Calculations on BaPdGe3 [#107] (ε_[110] = -1%, uniaxial) with optB88-vdW yield an atomic volume of 23 Å^3/atom. With hybrid DFT (HSE06), we obtain for TaVGa [#74] ((100) biaxial strain, ε = +0.5%) an atomic volume of 15 Å^3/atom. Calculations on SO3 [P21/c] (+0.75% biaxial strain in the (001) plane) with rVV10 yield an atomic volume of 13 Å^3/atom. When unstrained SO3 (P21/c) is measured, the volume is 13.78 Å³/atom (diffraction). Calculations on Cs3NaMoWO8 [P3m1] (+1% biaxial strain in the (0001) plane) with PET-MAD-S 1.6 (machine-learned potential) yield an atomic volume of 21 Å^3/atom. Calculations on Sn4MgSe2Te3 [#160] with DFT (PBEsol) yield an atomic volume of 28 Å^3/atom. Calculations on Ga2PbBr6 [#146] ((0001) biaxial strain, ε = -4.5%) with HSE06+D3 yield an atomic volume of 33 Å^3/atom. Calculations on Co2SiGe2 [#164] with HISS yield an atomic volume of 12 Å^3/atom. With DFT (PBEsol), we obtain for SrAg2S2 [#164] an atomic volume of 21 Å^3/atom. With DFT (LDA), we obtain for NiAgIn4 [P4/mmm] an atomic volume of 21 Å^3/atom. With DFT (PBEsol), we obtain for CaZn2Ga2N4 [#8] an atomic volume of 12 Å^3/atom. Calculations on TiPtPd [#129] with HSE12s yield an atomic volume of 15 Å^3/atom. Calculations on LaAuO2 [R-3m] with PBEsol+D3(BJ) yield an atomic volume of 19 Å^3/atom. With DFT (LDA), we obtain for In2GaP3 [#119] an atomic volume of 23 Å^3/atom. Calculations on Li2Nb2Se3S [#156] with PET-OMAD-S+D3(BJ) (machine-learned potential) yield an atomic volume of 16 Å^3/atom. With hybrid DFT (HSE06), we obtain for NbVAl [#74] an atomic volume of 15 Å^3/atom. Calculations on Mg3Zn3Se5Te [P3m1] with r2SCAN-L yield an atomic volume of 25 Å^3/atom. With MACE-MPA-0 (machine-learned potential), we obtain for Cu5Sn [#5] an atomic volume of 14 Å^3/atom. Calculations on AlB2P2Sb [#156] with DFT (r2SCAN) yield an atomic volume of 17 Å^3/atom. With DFT (PBEsol), we obtain for Y2ScInO [#123] an atomic volume of 20 Å^3/atom. Calculations on LiAgF2 [#166] with DFT (LDA) yield an atomic volume of 11 Å^3/atom. Calculations on MgSc2HfO6 [#148] with hybrid DFT (HSE06) yield an atomic volume of 12 Å^3/atom. With GFN1-xTB (tight binding), we obtain for w-BN [#186] (ε_[1-100] = +2.4%, uniaxial) an atomic volume of 6 Å^3/atom. In the lab, unstrained BN (F-43m) shows a volume of 5.91 Å³/atom (diffraction). Calculations on Zr2TiPd3Zn6 [Imm2] with DFT (r2SCAN) yield an atomic volume of 16 Å^3/atom. Calculations on NaMgAs [#216] with DFT (r2SCAN) yield an atomic volume of 23 Å^3/atom. In experiments on NaMgAs (P4/nmm), the volume is 23.26 Å³/atom (diffraction). With DFT (PBEsol), we obtain for 15R-ZnS an atomic volume of 19 Å^3/atom. Measurements on it find a volume of 19.85 Å³/atom (15-layer polytype, diffraction). With PET-OMat-S (machine-learned potential), we obtain for CsSiS3 [#2] (ε_[100] = +1.5%, uniaxial) an atomic volume of 29 Å^3/atom. With vdW-DF-cx, we obtain for Sr2AlVO6 [#225] an atomic volume of 11 Å^3/atom. With DFT (r2SCAN), we obtain for KBa2BiO5 [#71] ((010) biaxial strain, ε = -3%) an atomic volume of 18 Å^3/atom. With DFT (r2SCAN), we obtain for HfTi5Mo2Ga4 [#12] an atomic volume of 16 Å^3/atom. With HISS, we obtain for MnPt5 [Cmmm] (+1% biaxial strain in the (010) plane) (remark: doubtful) an atomic volume of 15 Å^3/atom. Calculations on LaAsO4 [I41/a] with DFT (r2SCAN) yield an atomic volume of 13 Å^3/atom. Calculations on VNi2Pd [P4/mmm] with PET-OMat-S (machine-learned potential) yield an atomic volume of 12 Å^3/atom.